First-principles data

At the HSE06+D3(BJ) level, Sc$_3$Br$_2$ClI$_6$ (Cm) shows a conduction-band effective mass of 2.81 mₑ.

At the GGA-PBEsol level, Sc3CuO (Pm-3m) shows a B$_0$ of 113 GPa.

At the r2SCAN+rVV10 level, ordered In$_{0.5}$Ga$_{0.25}$Al$_{0.25}$P (P3m1) (at 2 GPa) shows a cell volume per atom of 22.2 Å3/atom.

According to r²SCAN, Mg$_2$ZnSSe$_2$ (Imm2) has a cell volume per atom of 23.9 Å3/atom.

According to HSE, SrCr$_2$Sb$_2$ (P$\bar{3}$m1) (remark: without LO-TO splitting) has a top zone-centre optical mode of 198 cm^-1.

At the HISS+SOC level, HfTiN$_2$S (I4mm) shows a frequency of the highest optical mode at Γ in the computed cell of 878.8 cm^-1.

At the HSE level, Ti4AlGe (I422) shows a cell volume per atom of 16.4 Å3/atom.

According to MACE-MPA-0 (machine-learned potential), CaTi$_2$S$_5$ (C2) has a lowest zone-centre optic mode frequency (negative when imaginary) of -64.25 cm^-1.

At the SevenNet-l3i5 (machine-learned potential) level, LuLiO$_2$ (P6$_3$/mmc) shows a ΔE$_f$ of -2.92 eV/atom.

At the HSE level, CoPtF$_6$ (R$\bar{3}$) (-1.6% biaxial strain in the (10-10) plane) shows a lattice parameter c of 13.41 Å, a density of 5.977 g/cm^3, an average nearest-neighbor distance of 1.943 Å, a smallest first-neighbour distance of cobalt of 2.024 Å, a maximum distance from Co to its first-shell neighbors of 2.039 Å and a relative change in the (10$\bar{1}$0) interplanar spacing of 1.416 %. Experiment gives unstrained CoPtF6 (LiSbF6 type, R-3) a density of 6.09 g/cm³ (powder). Experiment gives unstrained CoPtF6 (R-3) a = 5, c = 13.81 Å (diffraction).

At the r2SCAN+SOC level, Sr2GaAuN (P4/mmm) shows an electronic density of states near the Fermi level (within about 0.2 eV) of 0.468 states/eV per atom.

According to GGA-PBEsol, Mg2Rh4GaSi (P4/mmm) has an elastic constant C$_{33}$ of 310.0 GPa, an elastic constant C$_{44}$ of 95.02 GPa, a ν$_H$ of 0.282, a polycrystalline longitudinal elastic wave velocity v$_l$ of 6.038 km s⁻¹, a polycrystalline transverse sound velocity of 3.329 km s⁻¹ and a Debye temperature (elastic) of 465.1 K.

According to GGA-PBEsol, Pd$_3$CuAu$_2$In$_6$ (R$\bar{3}$) (remark: without LO-TO splitting) has a top zone-centre optical mode of 209 cm^-1.

At the HSE level, NaLiCdSiS$_2$Se$_2$ (P1) shows a computed energy gap of 2.77 eV.

According to HSE12s, Y$_2$VPt$_3$ (R$\bar{3}$m) has a magnetic moment per atom of 0.51 μB/atom.

At the TM level, Sc4InAl (P-6m2) shows a cell volume per atom of 21.8 Å3/atom.